Simulation summary

r²SCAN predicts that As4 Be1 Sn2 Zn1 in I4̄2m has an a-axis lattice constant of 5.782 angstrom, a lattice constant c of 11.37 angstrom, a density of 5.344 g/cc, an average nearest-neighbor distance of 2.390 angstrom and a minimum distance between any two atoms of 2.282 angstrom. r²SCAN gives a substitutional Sb impurity at the Se site (SbSe) (next to 1 Mo and 2 Ti) in a sheet of Mo1 Se8 Ti2 Zr1 (1-in-16 replacement) an a-axis lattice constant of 6.210 angstrom, a lattice constant b of 7.232 angstrom, a height difference Δz between the highest and lowest atoms of 3.586 angstrom, an average nearest-neighbor distance at the 3-coordinate dopant site of 2.885 angstrom and a relative change in area per atom of 0.194 %. r²SCAN predicts that Mo1 Pd1 Ti2 in Fm3̄m has an a-axis lattice constant of 6.266 angstrom, a density of 8.049 g/cc, an average nearest-neighbor distance of 2.713 angstrom and a minimum distance between any two atoms of 2.713 angstrom. HSE06 predicts that Bi substituting for P in Cs2Ca2PAs in P4mm (25% Bi) has an a-axis lattice constant of 5.200 angstrom, a lattice constant c of 8.341 angstrom, an average nearest-neighbor distance at the 4-coordinate dopant site of 3.217 angstrom and a relative change in mean atomic volume of 3.887 %. r²SCAN predicts that Ge1 S2 Sc4 in P2₁/m has an a-axis lattice constant of 3.734 angstrom, a lattice constant b of 12.18 angstrom and a lattice constant c of 6.263 angstrom. r²SCAN predicts that MgLa3Zn4 in R-3m has an a-axis lattice constant of 5.123 angstrom, a lattice constant c of 25.99 angstrom, a density of 5.924 g/cc, an average nearest-neighbor distance of 3.094 angstrom and a minimum distance between any two atoms of 3.029 angstrom. r2SCAN+rVV10 gives a substitutional Re impurity at the Bi site (ReBi) (site 1 of 2) in Bi2 O4 Sr1 in C2/m (1-in-8 replacement) an a-axis lattice constant of 19.20 angstrom, a lattice constant b of 4.221 angstrom, a lattice constant c of 6.227 angstrom, an average nearest-neighbor distance at the 4-coordinate dopant site of 1.916 angstrom and a relative change in mean atomic volume of 0.428 %. PBEsol predicts that Hf3 N7 Ti2 Zr2 in C2/m has an a-axis lattice constant of 9.938 angstrom, a lattice constant b of 4.455 angstrom, a lattice constant c of 7.025 angstrom and a β (conventional cell) of 98.17 deg. r²SCAN predicts that a substitutional Ta impurity at the Nb site (TaNb) in F1 K1 Nb2 O6 Sr1 in Immm (1-in-8 replacement) has an a-axis lattice constant of 3.860 angstrom, a lattice constant b of 7.682 angstrom, a lattice constant c of 22.43 angstrom, an average nearest-neighbor distance at the 5-coordinate dopant site of 1.945 angstrom and a relative change in mean atomic volume of 0.021 %. r²SCAN gives B substituting for Ga in InGaZnO4 in R3m (1 in 4) an a-axis lattice constant of 3.238 angstrom, a lattice constant c of 26.13 angstrom, an average nearest-neighbor distance at the 5-coordinate dopant site of 1.766 angstrom and a relative change in mean atomic volume of -2.980 %. r²SCAN gives a substitutional Ni impurity at the Co site (NiCo) (site 1 of 7) in Ag5 Co7 Cu2 in P3m1 (3.57% Ni-doped) (remark: doubtful: the cells may differ in a second way, such as a distortion that only some of them made, so their differences needn't come from the stated change) an a-axis lattice constant of 2.673 angstrom, a lattice constant c of 30.29 angstrom, an average nearest-neighbor distance at the 12-coordinate dopant site of 2.626 angstrom and a relative change in mean atomic volume of 0.202 %. r²SCAN predicts that Ga3 Ir1 Sc3 in C2/m has an a-axis lattice constant of 10.14 angstrom, a lattice constant b of 3.995 angstrom and a lattice constant c of 13.69 angstrom. PBEsol predicts that H1 K1 Se3 in P1̄ has an a-axis lattice constant of 6.325 angstrom, a lattice constant b of 6.419 angstrom, a lattice constant c of 6.476 angstrom, a density of 3.611 g/cc, an average nearest-neighbor distance of 2.227 angstrom and a minimum distance between any two atoms of 1.502 angstrom. r²SCAN gives a substitutional Au impurity at the Cu site (AuCu) in Ba4 Cu1 Mg2 Rh1 in P6̄m2 (1-in-4 replacement) an a-axis lattice constant of 4.667 angstrom, a lattice constant c of 17.55 angstrom, an average nearest-neighbor distance at the 3-coordinate dopant site of 2.743 angstrom and a relative change in mean atomic volume of 0.268 %. r²SCAN gives a substitutional Pd impurity at the Au site (PdAu) (site 3 of 3) in Al1 Au4 Ga3 Sr2 in C222 (1-in-12 replacement) an a-axis lattice constant of 6.289 angstrom, a lattice constant b of 6.311 angstrom, a lattice constant c of 10.67 angstrom, an average nearest-neighbor distance at the 5-coordinate dopant site of 2.535 angstrom and a relative change in mean atomic volume of -0.458 %. r²SCAN gives Hg3 S1 Te2 in Cmc2₁ an a-axis lattice constant of 13.49 angstrom, a lattice constant b of 7.740 angstrom, a lattice constant c of 7.369 angstrom, a density of 7.676 g/cc, an average nearest-neighbor distance of 2.664 angstrom and a minimum distance between any two atoms of 2.576 angstrom. r²SCAN gives a substitutional Be impurity at the Ga site (BeGa) (site 2 of 2) in monoclinic Ga₂S₃ in Cc (1-in-12 replacement) an a-axis lattice constant of 11.21 angstrom, a lattice constant b of 6.386 angstrom, a lattice constant c of 6.954 angstrom, an average nearest-neighbor distance at the 4-coordinate dopant site of 2.138 angstrom and a relative change in mean atomic volume of -2.374 %. PBEsol gives Al8 Eu1 Fe4 in I4/mmm an a-axis lattice constant of 8.672 angstrom and a lattice constant c of 4.978 angstrom. As measured, it has a = 8.846, c = 5.084 Å (CeMn4Al8 type). r2SCAN+D3(BJ) gives a substitutional As impurity at the Se site (AsSe) (site 2 of 4) in Ga5 In3 S4 Se4 in P3m1 (1-in-12 replacement) an a-axis lattice constant of 3.749 angstrom, a lattice constant c of 32.41 angstrom, an average nearest-neighbor distance at the 3-coordinate dopant site of 2.605 angstrom and a relative change in mean atomic volume of -0.420 %. PBEsol gives a substitutional Ba impurity at the La site (BaLa) (site 2 of 2) in La2 O6 Sc1 Y1 in Pm (1-in-8 replacement) an a-axis lattice constant of 5.950 angstrom, a lattice constant b of 3.896 angstrom, a lattice constant c of 6.312 angstrom, an average nearest-neighbor distance at the 7-coordinate dopant site of 2.650 angstrom and a relative change in mean atomic volume of 1.199 %. r²SCAN gives kyanite (Al₂SiO₅) an a-axis lattice constant of 5.568 angstrom, a lattice constant b of 7.122 angstrom and a lattice constant c of 7.851 angstrom. Experiment gives it a = 7.126, b = 7.852, c = 5.572 Å (single crystal, single-crystal X-ray diffraction, on the paper's own axes). r²SCAN gives Ca2 In1 Pd1 in P4/mmm (remark: doubtful: the k-mesh, or the interpolation on it, may be too coarse) an a-axis lattice constant of 3.544 angstrom and a lattice constant c of 7.909 angstrom. r²SCAN predicts that a substitutional P impurity at the As site (PAs) (4-fold site) in As3 Ir4 La2 Mn1 in P4̄m2 (1-in-9 replacement) (remark: not the ground state) has an a-axis lattice constant of 4.205 angstrom, a lattice constant c of 10.40 angstrom, an average nearest-neighbor distance at the 4-coordinate dopant site of 2.427 angstrom and a relative change in mean atomic volume of -0.771 %. r²SCAN gives A-La₂O₃ an a-axis lattice constant of 3.931 angstrom and a lattice constant c of 6.120 angstrom. In the lab, La2O3 (P-3m1) shows a = 3.937, c = 6.13 Å (hexagonal). r²SCAN predicts that Co substituting for Fe in FeGa5 in I4/mcm (1 in 8) has an a-axis lattice constant of 6.346 angstrom, a lattice constant c of 9.483 angstrom, an average nearest-neighbor distance at the 10-coordinate dopant site of 2.541 angstrom and a relative change in mean atomic volume of -0.320 %. r²SCAN predicts that Rh12 Sc1 Zr3 in P4/mmm has an a-axis lattice constant of 3.924 angstrom and a lattice constant c of 15.68 angstrom. r²SCAN gives a substitutional In impurity at the vanadium site (In_V) (site 2 of 2) in Ir1 O8 V2 W1 in Imm2 (1-in-6 replacement) an a-axis lattice constant of 6.525 angstrom, a lattice constant b of 6.600 angstrom, a lattice constant c of 5.999 angstrom, an average nearest-neighbor distance at the 6-coordinate dopant site of 2.131 angstrom and a relative change in mean atomic volume of 2.154 %. PBEsol predicts that TbAu2Si2 in I4/mmm has an a-axis lattice constant of 4.239 angstrom and a lattice constant c of 10.07 angstrom. In the lab, it shows a = 4.23, c = 10.16 Å (ThCr2Si2 type, X-ray powder diffraction). r²SCAN predicts that omega-phase Ti has an a-axis lattice constant of 4.570 angstrom, a lattice constant c of 2.825 angstrom, a density of 4.667 g/cc, an average nearest-neighbor distance of 2.701 angstrom and a mean nearest-neighbour (NN) distance of titanium for a coordination number of 11 of 2.898 angstrom. Experimentally, it has a = 4.625, c = 2.813 Å (ω, hexagonal, 298 K). Experimentally, Ti (P63/mmc) has a density of 4540 kg/m³, or 4.54 g/cm³ (at STP). r²SCAN gives Bi1 Ti3 in Pm3̄n an a-axis lattice constant of 5.291 angstrom. r²SCAN predicts that a substitutional Cu impurity at the Ni site (CuNi) in 2H-BaNiO₃ (1-in-6 replacement) has an a-axis lattice constant of 5.653 angstrom, a lattice constant c of 4.801 angstrom, an average nearest-neighbor distance at the 6-coordinate dopant site of 1.929 angstrom and a relative change in mean atomic volume of 0.508 %. r²SCAN gives Hg7 Te8 Zn1 in Amm2 an a-axis lattice constant of 4.602 angstrom, a lattice constant b of 18.41 angstrom and a lattice constant c of 13.05 angstrom.